At the r2SCAN+rVV10 level, matlockite-type NdOCl (remark: 4f levels left out) shows a calculated bandgap energy of 5.06 eV. Measurements on NdOCl (P4/nmm) find a band gap of 4.57 eV (nanostructure).